Within PBE+D3(BJ), AlGaMgO4 [Imma] (remark: doubtful: it includes the strain energy of another functional's geometry) is found to have a formation energy per atom of -2.60 eV atom⁻¹. When CuSbS2 (Pnma) is measured, the formation enthalpy is -126.9 kJ/mol (powder, 298 K, EMF with a Cu+ solid electrolyte). CuSbS₂ [Pmn2₁] was studied in DFT-PBEsol, where its formation energy per atom equals -0.22 eV atom⁻¹. Sc₂YN₃ [C2/c] was studied in DFT-r2SCAN, where its formation energy per atom equals -2.10 eV atom⁻¹. A sheet of CdCl2 [R-3m] (1 layer) was studied in DFT-PBE (remark: doubtful: it includes the strain energy of another functional's geometry), where its formation energy per atom equals -1.14 eV atom⁻¹. NbTaLiNaO₆ [R3] was studied in DFT (LDA), where its formation energy per atom equals -2.92 eV atom⁻¹. Mo8MnCoPt2Ni4 [I4/mmm] was studied in BLYP (remark: doubtful: it includes the strain energy of another functional's geometry), where its formation energy per atom equals 0.00 eV atom⁻¹. Within PET-MAD-S 1.6+D3(BJ) (machine-learned potential), BiSbN₂F₂ [C2/c] is found to have a formation energy per atom of -0.86 eV atom⁻¹. Within PET-OMAD-S (machine-learned potential), SiGe₅N₈ [R3̄m] is found to have a formation energy per atom of -0.32 eV atom⁻¹.